Formula & Symmetry & Case & Theory & Cell volume per atom [Å³ per atom] & experimental value \\
\hline
triclinic In$_{3}$SbSe$_{6}$ & P$\bar{1}$ & - & r2SCAN+rVV10 & 28.6 & - \\
orthorhombic Ni-Cu-Al compound NiCuAl & Cmcm & - & r2SCAN meta-GGA & 11.7 & - \\
Li8SiO6 & P63cm & - & r2SCAN+rVV10 & 8.8 & volume = 9.03 Å³/atom (diffraction) \\
monoclinic Ca$_{2}$(O$_{2}$)Cl$_{2}$ & C2/m & - & r2SCAN meta-GGA & 20.0 & - \\
monoclinic Li$_{2}$ZnF$_{4}$ (lithium zinc fluoride) & C2/m & - & r2SCAN meta-GGA & 11.3 & - \\
SmCoSi & P4/nmm & no spin & r2SCAN meta-GGA & 18.6 & - \\
orthorhombic Ba-Ag-In compound BaAgIn$_{4}$ & Cmcm & - & DFT (PBEsol) & 26.2 & - \\
luzonite Cu$_{3}$AsS$_{4}$ & - & - & r2SCAN meta-GGA & 18.1 & Cu3AsS4 (Pmn21): volume = 18.27 Å³/atom (diffraction) \\
Ba2AsBr & R-3m & - & r2SCAN meta-GGA & 39.0 & - \\
monoclinic Sc$_{5}$SnTe$_{5}$ (scandium tin telluride) & C2/m & - & r2SCAN+rVV10 & 27.2 & - \\
tetragonal Ti-Zn-Al compound Ti$_{2}$Zn$_{3}$Al$_{3}$ & P4mm & - & r2SCAN meta-GGA & 14.9 & - \\
rhombohedral Na-Au-Zn compound Na$_{6}$Au$_{2}$Zn & R$\bar{3}$m & - & r2SCAN meta-GGA & 24.9 & - \\
rhombohedral ZnAlSbTe & R3m & - & DFT (PBEsol) & 28.6 & - \\
trigonal BaMnTeO$_{6}$ & P$\bar{3}$1c & - & r2SCAN meta-GGA & 14.6 & - \\
CeTh3O8 & R-3m & - & r2SCAN+rVV10 & 14.2 & - \\
beta′-As2Te3 & P21/m & - & r2SCAN+rVV10 & 28.6 & As2Te3 (C2/m): volume = 28.45 Å³/atom (diffraction) \\
rhombohedral LuZn$_{3}$GaO$_{6}$ (lutetium zinc gallium oxide) & R3m & - & r2SCAN meta-GGA & 11.9 & - \\
orthorhombic chromium(III) phosphide & Pnma & - & r2SCAN meta-GGA & 13.9 & volume = 12.47 Å³/atom (diffraction) \\
monoclinic Sr-Au-Zn compound SrAu$_{9}$Zn$_{3}$ & C2/m & - & r2SCAN meta-GGA & 18.2 & - \\
trigonal Ti$_{8}$Tl$_{4}$CN$_{3}$ & P$\bar{3}$m1 & - & r2SCAN meta-GGA & 14.8 & - \\
VSCl & C2/m & - & r2SCAN+rVV10 & 20.0 & - \\
rhombohedral Mo-Be compound MoBe$_{3}$ & R$\bar{3}$m & - & r2SCAN meta-GGA & 9.6 & - \\
orthorhombic Y$_{3}$MoO$_{7}$ (yttrium molybdenum oxide) & C222$_{1}$ & - & r2SCAN+U & 13.1 & - \\
BaCd2O3 & Imm2 & - & r2SCAN meta-GGA & 16.0 & - \\
monoclinic Sr$_{4}$Cu$_{2}$O$_{7}$ (strontium copper oxide) & P2$_{1}$/c & - & r2SCAN meta-GGA & 13.8 & - \\
cubic Ag-Sn compound Ag$_{7}$Sn & Fm$\bar{3}$m & - & r2SCAN+rVV10 & 17.6 & - \\
rhombohedral RbBaBr$_{3}$ (rubidium barium bromide) & R3c & - & r2SCAN+rVV10 & 43.5 & - \\
tetragonal Rb$_{2}$CdSnTe$_{4}$ (rubidium cadmium tin telluride) & I$\bar{4}$2m & - & r2SCAN meta-GGA & 37.4 & - \\
Mg3ZnSe4 & Pmn21 & - & HSE06 hybrid DFT & 25.6 & - \\
Na3Co3MnO8 & R-3m & - & r2SCAN+U & 10.0 & - \\
ThZr2Co9 & R-3m & - & r2SCAN meta-GGA & 14.0 & - \\
tetragonal Ca-La-Mg compound CaLaMg & P4/nmm & - & r2SCAN+rVV10 & 33.9 & - \\